Calculated properties

With PBEsol+D3(BJ), we obtain for a (111) slab of antifluorite lithium selenide (13.7 Å film) a surface energy per unit area of 0.69 J m-2.
With DFT-PBE, we obtain for the (100) surface of LaFe2Si2 (I4/mmm) (6.1 Å film) (remark: doubtful) a surface energy per unit area of 2.03 J m-2.
Calculations on a (100) slab of yttrium oxide (about 11 Å thick, with Se for the outermost O) with HSE06@PBE yield a conduction band minimum below the vacuum level of 2.90 eV.
With DFT-PBE, we obtain for the Ge_Si defect in B20 nickel monosilicide (12.5% Ge) an electronic density of states near the Fermi level (within about 0.4 eV) of 0.372 states/eV per atom.
Calculations on the (10-10) surface of Cr2GaC MAX phase (P63/mmc) (4.9 Å film) with DFT-r2SCAN (remark: doubtful: it includes the strain energy of another functional's geometry) yield a surface energy per unit area of 2.27 J m-2.
Calculations on a 2D sheet of monoclinic ordered GeSb2Se1.5Te2.5 (Cm, no. 8) (2 layers) with DFT (LDA) (remark: doubtful) yield a valence band maximum below the vacuum level of 5.87 eV.
Calculations on monoclinic AuSbO4 (C2/c, no. 15) with MACE-MPA-0+D3(BJ) (machine-learned potential) yield a Voigt–Reuss–Hill shear modulus of 19.02 GPa, an E_VRH of 48.54 GPa, a highest Gamma-point phonon wavenumber of the calculated cell of 620.5 1/cm, a VRH Poisson's ratio of 0.276, an aggregate compressional wave velocity VP of 3.134 km s⁻¹ and a polycrystalline transverse sound velocity of 1.743 km s⁻¹.
With RPBE, we obtain for the (110) surface of WMo4 (I4/m) (14.8 Å film) a work function Φ of 3.19 eV.
With MACE-MPA-0 (machine-learned potential), we obtain for cubic CsAg3Cl4 (Pm-3m, no. 221) a Debye temperature from elastic constants of 140.1 K.
With r²SCAN+D3(BJ), we obtain for a 2D sheet of hexagonal gallium(II) sulfide (P-6m2, no. 187) (2 layers) a valence band maximum below the vacuum level of 6.24 eV. Measurements on GaS (P63/mmc) find an ionisation energy of 6.5 eV (ultraviolet photoemission in ultrahigh vacuum).
Calculations on a (101) slab of tetragonal dizirconium silicide (I4/mcm, no. 140) (8.2 Å film) with AM05 yield a work function Φ of 2.86 eV.
With DFT (LDA), we obtain for a 2D sheet of monoclinic SnSSe (C2/m, no. 12) (1 layer) a conduction band minimum below the vacuum level of 5.49 eV.
Calculations on a neutral Ga-on-In antisite (site 3 of 3) in InGaSe2 (P3m1) (36-atom cell, from the pure elements) with rev-vdW-DF2 yield a ΔEf of -0.25 eV.
Calculations on a 2D sheet of monoclinic ordered MoS1.25Se0.25Te0.5 (Cm, no. 8) (2 layers) with r²SCAN+D3(BJ) yield a mean distance to the closest neighbouring atom of 2.461 Å, a thickness d from the bottommost to the topmost atom of 10.23 Å and an avg. interlayer spacing of 6.641 Å.
With DFT-PBE, we obtain for tetragonal Ba122 (I4/mmm, no. 139) (remark: doubtful) an a-axis length of 3.963 Å, a lattice parameter c of 12.59 Å, a density of 6.700 g/cm³, a mean distance to the closest neighbouring atom of 2.538 Å and a smallest interatomic separation of 2.321 Å. When BaFe2As2 (I4/mmm) is measured, a = 3.963, c = 13.022 Å (powder XRD).
Calculations on luzonite-type In0.25Ga0.75N with PET-MAD-S 1.6 (machine-learned potential) yield a ΔEf of -0.49 eV atom⁻¹.
With DFT (LDA), we obtain for the Sb_W defect in trigonal ordered W0.5Mo0.5Se2 (P-3m1, no. 164) (1 in 6) (remark: doubtful) a total magnetization of the cell of 0.000 μ_B and a largest local magnetic moment (spin contribution) of 0.000 μ_B.
With DFT-r2SCAN, we obtain for a (110) slab of B2 MnPd (Pm-3m, no. 221) (17.4 Å film) (remark: not the ground state) an electronic density of states near the Fermi level (within about 0.2 eV) of 0.433 states/eV per atom, a spin polarization ratio near the Fermi energy of -33.36 % and a largest local magnetic moment (spin contribution) of 4.247 μ_B.
With DFT-PBEsol, we obtain for InGaNAs (P3m1) an a-axis length of 3.752 Å and a lattice parameter c of 6.185 Å.
With rigid-ion Morse (force field), we obtain for β-cristobalite silica (I-42d, no. 122) (remark: doubtful) an average volume per atom of 17.0 Å³/atom. Experiment gives SiO2 (P3221) a volume of 12.54 Å³/atom (diffraction).
Calculations on the Va_N^{×} defect (site 1 of 2) in trigonal TiMoN (P31m, no. 157) (27-atom cell) with DFT-PBE yield an average displacement of first-nearest-neighbor atoms away from the defect site of 0.016 Å and a largest atomic shift in the host crystal of 0.031 Å.
With DFT-PBE, we obtain for a (110) slab of orthorhombic platinum tetrafluoride (Fdd2, no. 43) (6.8 Å film) a valence band maximum below the vacuum level of 8.34 eV.
With PET-OMat-S (machine-learned potential), we obtain for a (11-20) slab of hexagonal VNbC2 (P-6m2, no. 187) (7.3 Å film) a surface energy per unit area of 2.35 J m-2.
With DFT-PBE, we obtain for rhombohedral TlIn (R-3m, no. 166) an a-axis length of 3.442 Å, a lattice parameter c of 16.88 Å, a density of 9.180 g/cm³, a mean distance to the closest neighbouring atom of 3.442 Å and a smallest interatomic separation of 3.442 Å.